Computed values

indium sesquitelluride (space group Imm2, no. 44) by HSEsol (remark: of the electrons alone, at long wavelengths) → index of refraction 2.97, optical anisotropy Δn 0.0238
hcp elemental magnesium by OFR2 → aggregate shear modulus 22.4 GPa, tensile modulus (isotropic) 57.0 GPa, isotropic Poisson ratio ν 0.270, single-crystal elastic constant C11 72.6 GPa, single-crystal elastic constant C12 32.3 GPa, single-crystal elastic constant C13 21.3 GPa; vs experiment: shear modulus 17.3 GPa (single crystal, Hill average of measured single-crystal constants), Young's modulus 45 GPa (hexagonal), Poisson's ratio 0.291 (A3, 298 K), C11 59.7 GPa (hexagonal, single crystal, 293 K, ultrasonic), C12 25.9 GPa (single crystal, 300 K), C13 21.57 GPa (hcp, single crystal, 298 K, adiabatic)
filled skutterudite LaFe4Sb12 by r2SCAN+D3 → spin moment per Fe atom 0.99 Bohr magnetons
zinc-blende cadmium(II) selenide by MS2 → aggregate shear modulus 14.9 GPa, tensile modulus (isotropic) 40.8 GPa, isotropic Poisson ratio ν 0.367, single-crystal elastic constant C11 62.6 GPa, single-crystal elastic constant C12 45.6 GPa, single-crystal elastic constant C13 45.6 GPa; vs experiment: CdSe (F-43m): Young's modulus 53 GPa (film, on GaSb (211)B substrate, nanoindentation); CdSe (P63mc): shear modulus 15.3 GPa, Poisson's ratio 0.37
Sr2Co2O5 (space group Ima2, no. 46) by PBEsol → enthalpy of formation -1.86 eV atom⁻¹
bismuth orthotantalate (space group Pnna, no. 52) by RPBE → cell length a 5.810 Å, cell length b 12.032 Å, unit-cell parameter c 5.103 Å; vs experiment: a = 5.638, b = 11.773, c = 4.961 Å (diffraction, on the paper's own axes)
NdB4 (space group P4/mbm) by revTPSS → atomic volume 10.6 Å^3/atom; vs experiment: volume 10.56 Å³/atom (diffraction)
yttrium trichloride (space group C2/m, no. 12) by r²SCAN → atomic volume 31.9 Å^3/atom; vs experiment: volume 31.05 Å³/atom (diffraction)
AsSeI (space group P2_1/c, no. 14) by BLYP (remark: it relaxed far from the starting structure) → enthalpy of formation -0.16 eV atom⁻¹
cerium hexaboride (space group Pm-3m, no. 221) by optB86b-vdW → spin moment per Ce atom 0.69 Bohr magnetons; vs experiment: ordered moment 0.7 μB (CaB6 type, for Ce, 1.3 K)
CsCdAuS2 (space group Cmme, no. 67) by RPBE → cell length a 7.108 Å, cell length b 14.663 Å, unit-cell parameter c 6.346 Å; vs experiment: a = 6.583, b = 14.055, c = 6.037 Å (diffraction, on the paper's own axes)
rock-salt YbSe (space group Fm-3m) by r²SCAN → cell length a 5.836 Å; vs experiment: a = 5.66 Å (diffraction)
fcc platinum by optB86b-vdW → cell length a 3.947 Å; vs experiment: a = 3.923 Å (cubic, 300 K)
1:2 ordered perovskite barium magnesium tantalum oxide by HSEsol → calculated minimum vertical gap between the valence and conduction bands 5.05 eV
corundum-type Mg4Ta2O9 (space group P-3c1, no. 165) by vdW-DF2 → cell length a 5.254 Å, unit-cell parameter c 14.358 Å; vs experiment: a = 5.165, c = 14.046 Å (diffraction)
orthorhombic Sb2Se3 (space group Pnma) by r2SCANh → calculated band gap Eg 1.61 eV; vs experiment: band gap 1.2 eV (orthorhombic)
zinc-blende indium monoarsenide by vdW-DF3-opt2 → bulk modulus K 52 GPa; vs experiment: bulk modulus 58 GPa (cubic)
Sr2PbO4-type dicadmium stannate by LAK → cell length a 5.643 Å, cell length b 10.091 Å, unit-cell parameter c 3.237 Å; vs experiment: a = 5.546, b = 9.888, c = 3.193 Å (diffraction, on the paper's own axes)
zinc-blende beryllium monosulfide by PET-MAD (a learned potential that was trained on r2SCAN), at its own relaxed structure and not DFT's → atomic volume 14.4 Å^3/atom
LuMnO3 (space group P63cm) by PBEsol, at 300 K with vibrations, on the crystal relaxed again in that → atomic volume 11.8 Å^3/atom; vs experiment: volume 11.96 Å³/atom (293 K, diffraction)
TlGaTe2 (space group I4/mcm) by r2SCAN+rVV10 → atomic volume 30.6 Å^3/atom; vs experiment: volume 30.48 Å³/atom (diffraction)
Cs2Cd3Te4 (space group Ibam, no. 72) by vdW-DF-cx → cell length a 6.685 Å, cell length b 13.116 Å, unit-cell parameter c 15.319 Å; vs experiment: a = 6.667, b = 13.01, c = 15.39 Å (diffraction, on the paper's own axes)
pyrophanite (manganese metatitanate) by r2SCAN0 → calculated minimum vertical gap between the valence and conduction bands 4.92 eV
β-gallium sesquioxide (space group C2/m, no. 12) by BLYP (remark: of the electrons alone, at long wavelengths) → index of refraction 2.06, optical anisotropy Δn 0.0352; vs experiment: refractive index 1.95 (β, at 800 nm, approximate, anisotropy very small)
galena (PbS) (space group Fm-3m) by r2SCANh → aggregate shear modulus 33.1 GPa, tensile modulus (isotropic) 83.9 GPa, isotropic Poisson ratio ν 0.265, single-crystal elastic constant C11 142 GPa, single-crystal elastic constant C12 18.4 GPa, single-crystal elastic constant C13 18.4 GPa; vs experiment: shear modulus 33 GPa (cubic, polycrystal, 293 K, isotropic average from single-crystal data), Young's modulus 70.2 GPa (300 K, ultrasonic pulse-echo), Poisson's ratio 0.28 (300 K, ultrasonic pulse-echo), C11 127 GPa (galena, single crystal, 298 K), C12 29.8 GPa (cubic)
La3CuO2S3 (space group Pnma, no. 62) by revPBE+D3 → enthalpy of formation -2.48 eV atom⁻¹
Pb4(BO3)2(SO4) (space group P21/c) by r²SCAN → enthalpy of formation -1.80 eV atom⁻¹
BaLa2In2S7 (space group Pbam, no. 55) by r2SCANh → calculated minimum vertical gap between the valence and conduction bands 2.35 eV
1T-zirconium disulphide by optB86b-vdW → atomic volume 22.5 Å^3/atom
ZnCr2O4 (space group Fd-3m) by rVV10 → single-crystal elastic constant C33 250 GPa, single-crystal elastic constant C44 73.1 GPa, single-crystal elastic constant C66 73.1 GPa
1T-TiSe2 (space group P-3m1) by r²SCAN → cell length a 3.562 Å, unit-cell parameter c 6.311 Å; vs experiment: a = 3.536, c = 6.021 Å (1T, powder X-ray diffraction)
monteponite (cadmium monoxide) by PET-OMAD, harmonic, on a structure that the potential relaxed and DFT didn't (remark: without LO-TO splitting) → highest optical phonon frequency at Γ 264 cm-1; vs experiment: highest zone-centre phonon 262 cm⁻¹ (rocksalt, infrared measurements)